| compound | space group | experiment | method | result |
|---|---|---|---|---|
| O6 Sc3 V1 | #148 | - | HSE06 | calculated E_g^dir 2.94 eV |
| O9 Ti3 Y2 | #62 | - | HSE06 | calculated E_g^dir 3.91 eV; calculated fundamental gap including spin–orbit effects 3.88 eV |
| silver thioantimonite (Ag3SbS3) | #19 | Ag3SbS3 (pyrargite, R3c): optical gap 1.93 eV (single crystal, 300 K, absorption edge) | HSE06 | calculated E_g^dir 2.12 eV; calculated fundamental gap including spin–orbit effects 2.09 eV |
| O5 Si2 Sr1 | #64 | - | HSE06 | calculated E_g^dir 6.23 eV |
| Ca1 Hg3 Se4 | #215 | - | HSE06 | calculated E_g^dir 0.92 eV; calculated fundamental gap including spin–orbit effects 0.81 eV |
| Mo1 O6 Sr3 | #148 | - | HSE06 | calculated E_g^dir 4.01 eV; calculated fundamental gap including spin–orbit effects 4.01 eV; D_calc 4.77 g cm⁻³; decomposition energy ΔE_d (compound minus competing phases) 7 meV atom⁻¹ |
| Ba2 Mg1 O9 Zr3 | #123 | - | HSE06 | calculated E_g^dir 4.32 eV |
| Al8 Ca3 Mg9 O48 Si12 | #5 | - | HSE06 | calculated E_g^dir 7.08 eV |
| Cu2BeSiTe4 | I-4 | - | HSE06 | calculated E_g^dir 1.67 eV |
| ordered In1.5Al0.5O3 | #148 | - | HSE06 | calculated E_g^dir 3.54 eV; calculated fundamental gap including spin–orbit effects 3.40 eV |
| Cd1 P1 Sb1 | #5 | - | HSE06 | calculated E_g^dir 1.36 eV |
| wurtzite cadmium telluride | #186 | CdTe (P63mc): band gap 1.47 eV (film, UV-Vis absorption) | HSE06 | calculated E_g^dir 1.61 eV |
| In3 S6 Sc1 | #141 | - | r²SCAN+rVV10 | calculated E_g^dir 1.35 eV |
| Mg1 Mn1 Te2 | #115 | - | HSE06 | calculated E_g^dir 3.23 eV; calculated fundamental gap including spin–orbit effects 3.05 eV |
| In5As3Se3 | Cm | - | r²SCANh | calculated E_g^dir 1.22 eV; calculated fundamental gap including spin–orbit effects 1.15 eV; D_calc 5.37 g cm⁻³; decomposition energy ΔE_d (compound minus competing phases) 5 meV atom⁻¹ |
| Ag2 Mg1 Se4 Si1 | #121 | - | HSE06 | calculated E_g^dir 1.83 eV |
| pyrite-type platinum diphosphide | - | - | r²SCAN+rVV10 | calculated E_g^dir 1.77 eV |
| Ba3 Cl1 F1 In2 O5 | #107 | - | HSE06 | calculated E_g^dir 4.00 eV; calculated fundamental gap including spin–orbit effects 2.82 eV |
| Cu1 Hg1 In1 Te3 | #20 | - | HSE06 | calculated E_g^dir 0.60 eV; calculated fundamental gap including spin–orbit effects 0.34 eV |
| Gd2 O5 Zr1 | #62 | - | HSE06 | calculated E_g^dir 5.43 eV; calculated fundamental gap including spin–orbit effects 5.37 eV |
| ordered Mg0.5Zn0.5S | #33 | - | HSE06 | calculated E_g^dir 4.03 eV |
| orthorhombic zirconium(IV) nitride | - | band gap 1.8 eV (optical absorption); Zr3N4 (cubic (c-Zr3N4), I-43d): band gap 1.6 eV | HSE06 | calculated E_g^dir 1.99 eV; calculated fundamental gap including spin–orbit effects 1.99 eV |
| Cu2 O4 W1 | #2 | Cu2 O4 W1 (P1): band gap 1.97 eV (powder, diffuse reflectance) | HSE06 | calculated E_g^dir 2.68 eV; calculated fundamental gap including spin–orbit effects 2.58 eV; D_calc 6.52 g cm⁻³; decomposition energy ΔE_d (compound minus competing phases) 37 meV atom⁻¹ |
| Ag1 Cd1 In1 S3 | #9 | - | HSE06 | calculated E_g^dir 1.68 eV |